Simulation summary

rocksaline MgMoN$_{2}$ / r2SCAN / lowest q = 0 optical phonon frequency ν$_{opt}$ (minus sign if imaginary) 123.4 cm-1
ordered Cs$_{0.5}$Rb$_{1.5}$CoO$_{2}$ (Amm2) / PBEsol / lowest q = 0 optical phonon frequency ν$_{opt}$ (minus sign if imaginary) -65.43 cm-1
NiSe$_{2}$ (P$\bar{3}$m1), ε$_{biax}$ = -2.4% in the (0001) plane / vdW-DF-cx / lowest q = 0 optical phonon frequency ν$_{opt}$ (minus sign if imaginary) 129.7 cm-1
Hf$_{3}$Bi (Pm$\bar{3}$n) / r2SCAN / mean density of states in a window of roughly ±0.2 eV centred on E$_{F}$ 1.165 states/eV per atom
ordered Mg$_{0.75}$Zn$_{0.25}$O (Pmmm) / r2SCAN / theoretical minimum direct band gap 4.307 eV
CsKGeCl6 (F-43m) / r2SCAN / lowest q = 0 optical phonon frequency ν$_{opt}$ (minus sign if imaginary) 44.80 cm-1
zinc-blende BP, ε$_{biax}$ = -3% in the (110) plane, all other strains zero / GFN1-xTB (tight binding) / theoretical minimum direct band gap 2.922 eV [experimental value: BP (F-43m): smallest direct gap = 4.25 eV (film, photo- and electroreflectance)]
CoHgC$_{4}$N$_{4}$Se$_{3}$S (P1) / r2SCAN (remark: without LO-TO splitting) / ω$_{max}$(Γ) 2183 cm-1
Na$_{2}$SnCd$_{2}$Te$_{4}$ (C2/m) / PBEsol / θ$_{D}$ from elastic constants 122.3 K
Cu$_{2}$Si (Immm) / LDA / mean atomic volume 12 Å³ per atom
Ba3SrTa2O9 (P63/m) / M05 / theoretical VBM–CBM gap 6.9 eV
ordered In$_{0.4}$Al$_{0.6}$P$_{0.8}$Sb$_{0.2}$ (R3m), ε$_{biax}$ = -1% in the (11$\bar{2}$0) plane / mBEEF / theoretical VBM–CBM gap 1.1 eV
In$_{7}$As$_{3}$Sb$_{4}$ (R3m) / PBEsol / mean atomic volume 32 Å³ per atom
CaSc$_{2}$O$_{4}$ (Fd$\bar{3}$m) / HSE06 / theoretical VBM–CBM gap 5.6 eV
Hf2Pt3 (I4/mmm) / HSE06 / mean atomic volume 18 Å³ per atom
BeZn$_{4}$S$_{4}$Te (R3m), -1.2% uniaxial strain parallel to [11$\bar{2}$0] / PET-MAD-S 1.6 (machine-learned potential) / mean atomic volume 20 Å³ per atom
TlGaO$_{2}$Cl$_{2}$ (C2/c) / LDA (remark: doubtful) / harmonic mean of the directional hole effective masses 1.823 m_e
AlS (Fmm2) / rVV10 / formation energy per atom -1.0 eV per atom
La$_{5}$LiS$_{8}$ (I$\bar{4}$) / MACE-MPA-0 (machine-learned potential) / mean atomic volume 24 Å³ per atom
Sr2IrPtIn4 (Amm2) / PET-OMat-S (machine-learned potential) / formation energy per atom -0.5 eV per atom
wurtzite CdS, -1% uniaxial strain parallel to [0001] / HSE06 / theoretical VBM–CBM gap 2.3 eV [experimental value: unstrained CdS (wurtzite, P63mc): band gap = 2.42 eV (at Γ)]
NaAlSeS (C2) / r2SCAN / formation energy per atom -1.3 eV per atom
Na$_{2}$MgHfTe$_{4}$ (P2/m) / HISS / theoretical VBM–CBM gap 1.2 eV
NaAlGeO$_{4}$ (I$\bar{4}$) / HSE06 / theoretical VBM–CBM gap 6.0 eV
NiAs-type ScTe, uniaxial [11$\bar{2}$0] strain of +3%, laterally clamped / TM (remark: doubtful) / avg. Fermi velocity v$_{F}$ 3.036 10⁵ m/s
rock-salt CaTe, pressurized to 1.5 GPa / LDA (remark: doubtful: it includes the strain energy of another functional's geometry) / enthalpy per atom referenced to the NiAs-type polymorph -41.01 meV atom⁻¹
Ag$_{2}$Sn$_{3}$ (P$\bar{3}$m1), lattice fixed to that of Ag$_{2}$In$_{3}$ / HSE06 / mean density of states in a window of roughly ±0.2 eV centred on E$_{F}$ 0.323 states/eV per atom
ordered SrPdAuSi$_{1.5}$Ge$_{0.5}$ (C2) / PET-OMat-S (machine-learned potential) / shear modulus (VRH average) 36.65 GPa / polycrystalline Young's modulus (Hill) 95.75 GPa / maximum phonon frequency at Γ (simulation cell) 324.5 cm-1 / ΔH$_{mix}$ relative to SrPdAuSi$_{2}$ (I$\bar{4}$m2) and SrPdAuGe$_{2}$ (I$\bar{4}$m2) -0.926 meV atom⁻¹ / ν (Hill average) 0.306 / longitudinal wave velocity of the polycrystalline aggregate 4.090 km/s
MgGa$_{2}$Te$_{4}$ (R$\bar{3}$m) / rVV10 / formation energy per atom -0.4 eV per atom
TiNbIn (I4mm) / rev-vdW-DF2 (remark: doubtful: it includes the strain energy of another functional's geometry) / formation energy per atom 0.0 eV per atom
ordered In$_{0.4}$Ga$_{0.4}$Al$_{0.2}$P (R3m) / r2SCAN+D3(BJ)+SOC / formation energy per atom -0.5 eV per atom
Hf$_{2}$TiVN$_{2}$ (Pm) / r2SCAN / mean atomic volume 13 Å³ per atom